Within DFT-LDA, thortveitite-type Lu2Si2O7 is found to have an atomic volume of 12.3 Å³/atom. In the lab, it shows a volume of 12.51 Å³/atom (293 K, diffraction).
Within PET-OMat-S (machine-learned potential), D022 Al3Ti (at 6 GPa) is found to have an atomic volume of 15.0 Å³/atom.
brucite MgH2O2 (P-3m1) was studied in DFT-LDA, where its atomic volume equals 7.3 Å³/atom. In experiments on it, the volume is 8.15 Å³/atom (diffraction).
MoNbTaC2 (R3m) was studied in DFT (PBEsol), where its atomic volume equals 12.2 Å³/atom.
alpha-Ta2C was studied in DFT-LDA, where its atomic volume equals 13.4 Å³/atom. Experiment gives it a volume of 13.77 Å³/atom (293 K, diffraction).
rutile GeO2 (P42/mnm) (+0.5% biaxial strain in the (001) plane) was studied in optB86b-vdW, where its atomic volume equals 9.6 Å³/atom. As measured, unstrained GeO2 (P42/mnm) has a volume of 9.21 Å³/atom (diffraction).
Within DFT (PBE), RuNi (P4/mmm) is found to have an atomic volume of 12.4 Å³/atom.
α-Sn (Fd-3m) was studied in PET-OMAD-S (machine-learned potential), where its atomic volume equals 34.8 Å³/atom. Measurements on it find a volume of 34.19 Å³/atom (diffraction).
Within RPBE, Sn2Ni (P-3m1) is found to have an atomic volume of 21.5 Å³/atom.
Within revPBE+D3(BJ), wurtzite BN is found to have an atomic volume of 5.8 Å³/atom. In the lab, BN (F-43m) shows a volume of 5.91 Å³/atom (diffraction).
Ga2PSb (P-4m2) was studied in r2SCAN meta-GGA, where its atomic volume equals 24.3 Å³/atom.
B1 TiC was studied in DFT (PBE), where its atomic volume equals 10.2 Å³/atom. In the lab, TiC (Fm-3m) shows a volume of 10.13 Å³/atom (diffraction).
Within DFT (PBEsol), rock-salt SrSe (Fm-3m) (at 2 GPa) is found to have an atomic volume of 28.5 Å³/atom. In the lab, SrSe (Fm-3m) at ambient pressure shows a volume of 30.23 Å³/atom (diffraction).
cubic Mg2Si (-3% uniaxial strain along [001]) was studied in PET-OMat-S (machine-learned potential), where its atomic volume equals 21.1 Å³/atom. As measured, unstrained Mg2Si (Fm-3m) has a volume of 21.34 Å³/atom (diffraction).
Within PET-OMAD-S (machine-learned potential), rock-salt ZrC (Fm-3m) (+2.25% biaxial strain in the (001) plane) is found to have an atomic volume of 13.2 Å³/atom. Measurements on unstrained ZrC (Fm-3m) find a volume of 12.98 Å³/atom (298 K, diffraction).
Within rSCAN, ordered Si0.5Ge0.5 (P-3m1) (+2.4% uniaxial strain along [0001]) is found to have an atomic volume of 21.8 Å³/atom.
Within DFT-LDA, cubic ZnS (at 2.5 GPa) is found to have an atomic volume of 18.2 Å³/atom. In experiments on ZnS (F-43m) at ambient pressure, the volume is 19.78 Å³/atom (diffraction).
Within AM05, WC-type NbN is found to have an atomic volume of 10.6 Å³/atom. Experimentally, it has a volume of 10.44 Å³/atom (diffraction).
Within PET-MAD-S 1.6 (machine-learned potential), Al3Ta (P4/mmm) is found to have an atomic volume of 16.3 Å³/atom. Experiment gives Al3Ta (I4/mmm) a volume of 15.75 Å³/atom (293 K, diffraction).
Within PET-OMat-S (machine-learned potential), lonsdaleite Si (at 4 GPa) is found to have an atomic volume of 19.6 Å³/atom. As measured, Si (Fd-3m) at ambient pressure has a volume of 20.02 Å³/atom (diffraction).
B1 HfC (at 16 GPa) was studied in DFT (PBE), where its atomic volume equals 11.8 Å³/atom.
omega-phase Ti (at 4 GPa) was studied in GFN1-xTB (tight binding), where its atomic volume equals 17.8 Å³/atom. In experiments on Ti (P63/mmc) at ambient pressure, the volume is 17.66 Å³/atom (diffraction).
AlB2-type MgB2 (-2.4% biaxial strain in the (11-20) plane) was studied in r2SCAN meta-GGA, where its atomic volume equals 9.1 Å³/atom. When unstrained MgB2 (P6/mmm) is measured, the volume is 9.68 Å³/atom (diffraction).
Within DFT (PBEsol), In2ScGaN4 (R3m) is found to have an atomic volume of 11.4 Å³/atom.
Within DFT (PBE), nitratine (NaNO3) is found to have an atomic volume of 13.2 Å³/atom. As measured, it has a volume of 12.69 Å³/atom (diffraction).
Within PET-OMat-S (machine-learned potential), B2 WTa is found to have an atomic volume of 17.1 Å³/atom.
Ta3ZrC4 (Pm-3m) was studied in DFT (PBEsol), where its atomic volume equals 11.3 Å³/atom.
Within r2SCAN meta-GGA, 2H-SiC (P63mc) is found to have an atomic volume of 10.3 Å³/atom. In the lab, it shows a volume of 10.34 Å³/atom (diffraction).
NbAlC (R3m) was studied in DFT (PBEsol), where its atomic volume equals 12.5 Å³/atom.
InHf2C MAX phase was studied in r2SCAN meta-GGA, where its atomic volume equals 17.6 Å³/atom.
Within DFT (PBEsol), Ru2TaTi (P4/mmm) is found to have an atomic volume of 14.8 Å³/atom.
Within PW91, Ir3Zr (P63/mmc) is found to have an atomic volume of 16.0 Å³/atom. As measured, Ir3Zr (Pm-3m) has a volume of 15.29 Å³/atom (diffraction).